Simulation summary

[rev-vdW-DF2] SSeI4 (space group Cmmm): lattice constant a = 10.96 Å, lattice constant b = 11.07 Å, lattice constant c = 3.832 Å, density = 4.418 g/cm³, mean distance to the nearest neighbour = 2.774 Å, shortest distance from I to its first shell of neighbours = 2.729 Å
[optB88-vdW] In4GaAlN6 (space group Cm) (remark: doubtful: it includes the strain energy of another functional's geometry): formation energy = -0.36 eV per atom
[PBE] ordered Ge0.25Si0.75 (space group C2/m), +0.75% uniaxial strain along [100]: energy relative to the unstrained cell = 0.588 meV/atom, uniaxial stress, positive in tension = 1.191 GPa
[optB86b-vdW] SnSi5 (space group Imm2) (remark: doubtful): electron effective mass = 0.27 electron masses
[PET-OMAD-S (machine-learned potential)] stishovite (SiO2) (space group P42/mnm): bulk modulus = 281 GPa; vs experiment: bulk modulus = 316 GPa (stishovite, adiabatic)
[SevenNet-l3i5 (machine-learned potential)] TiMo3N4 (space group P-3m1), -2% biaxial strain in the (0001) plane: energy relative to the unstrained cell = 11.15 meV/atom, mean in-plane stress, positive in tension = -8.964 GPa
[PET-MAD-S 1.6+D3(BJ) (machine-learned potential)] Cs2Ba2Cl3Br3 (space group Pmm2): volume = 44.9 Å³ per atom
[PET-MAD-S 1.6+D3(BJ) (machine-learned potential)] Si3As4 (space group P31c) (remark: without LO-TO splitting): highest zone-center phonon = 435 cm⁻¹
[LDA] CrPS4 (space group C2/m): largest spin moment on one atom = 2.769 μB; vs experiment: ordered moment = 2.8 μB (for Cr, give or take 0.1, at 3 K, by neutron diffraction, on a powder)
[PBE+D3(BJ)] InGaS2 (space group P-6m2), on the lattice of InGaSe2: calculated band gap = 0.51 eV
[PBE] cubic SrVO3 (space group Pm-3m), spins alternating (110) planes: density = 5.371 g/cm³, mean distance to the nearest neighbour = 2.091 Å
[r2SCAN] Y4AgHg2In (space group R-3m): volume = 25.4 Å³ per atom
[TPSS] La2ZnMo3O10 (space group I-4m2): magnetic moment = 0.09 μB per atom
[MACE-MPA-0+D3(BJ) (machine-learned potential)] Li2TaPO6 (space group P4/m) (remark: without LO-TO splitting): highest zone-center phonon = 908 cm⁻¹
[mBJ] PZT 50/50 (space group P4/mmm), at 6 GPa: hole mass (harmonic mean over directions) = 0.541 m_e
[PBEsol] LiFeP (space group P4/nmm), +3% uniaxial strain along [110]: density of states within about 0.2 eV of the Fermi level = 0.507 states/eV per atom, energy relative to the unstrained cell = 6.884 meV/atom, uniaxial stress, positive in tension = 5.522 GPa
[PBE] W2MoO9 (space group Cmmm), -0.8% uniaxial strain along [001]: volume = 15.2 Å³ per atom
[PET-MAD-S 1.6 (machine-learned potential)] ordered Si0.5Ge0.5 (space group P63/mmc): shear modulus (Hill average) = 32.68 GPa, Young's modulus (Hill average) = 86.79 GPa, energy relative to the P-6m2 structure = 470.6 meV/atom, Poisson's ratio (Hill average) = 0.328, longitudinal speed of sound in a polycrystal = 5.205 km/s, transverse speed of sound in a polycrystal = 2.633 km/s
[PBE] ordered Si0.5Ge2.5N4 (space group I-4), +2% biaxial strain in the (001) plane: lattice constant a = 6.967 Å, lattice constant c = 6.627 Å, density = 5.196 g/cm³, mean distance to the nearest neighbour = 1.827 Å, shortest distance from Ge to its first shell of neighbours = 1.855 Å, longest distance from Ge to its first shell of neighbours = 1.898 Å
[LDA] WMo2 (space group Fmmm): volume = 15.2 Å³ per atom
[PET-OMat-S (machine-learned potential)] Y2Pd2BiSb (space group R3m): volume = 24.7 Å³ per atom
[PBEsol] GdLuO3 (space group P3m1), on the lattice of GdScO3: magnetic moment = 1.40 μB per atom
[r2SCAN+rVV10] Mg2CuZnO4 (space group P4/mmm): density of states within about 0.2 eV of the Fermi level = 0.175 states/eV per atom
[MACE-MPA-0 (machine-learned potential)] ordered GaTe0.5S0.5 (space group P4/mmm): volume = 22.2 Å³ per atom